Calculated properties

Compound, Symmetry, System, Method, Result, measured
BaGa5, -, "(10-10) surface slab, thickness of about 8 Å, with substitution of the outermost Ga by Pt", r²SCAN, E_vac − EF 3.24 eV, -
Ba3Y4O9, R3, -, HSE06, calculated energy band gap 4.87 eV, "band gap 5.59 eV (powder, diffuse reflectance)"
WIr2In, #123, "(110) surface plane, 4.0 Å thick", LDA, E_vac − EF 4.71 eV, -
Sc3NiAl3Si2, #189, "(10-10) surface plane, 11.3 Å thick", r²SCAN, calculated energy band gap 0.00 eV, -